With PET-OMat-S (machine-learned potential), we obtain for LiNiS2 [C2/m] (at 6 GPa) a volume of 13.3 Å³/atom.

With SevenNet-0 (machine-learned potential), we obtain for Sc2VPO8 [Amm2, #38] a volume of 12.8 Å³/atom.

In the lab, C22H8NiO6S12 (P21/c) at ambient pressure shows a volume of 14.38 Å³/atom (290 K, diffraction). With MACE-MPA-0+D3(BJ) (machine-learned potential), we obtain for C22H8NiO6S12 [P21/c, #14] (at 1.5 GPa) a volume of 13.8 Å³/atom.

Calculations on TiTa2NbS8 [P2/m, #10] with r2SCAN+D3(BJ) yield a volume of 19.3 Å³/atom.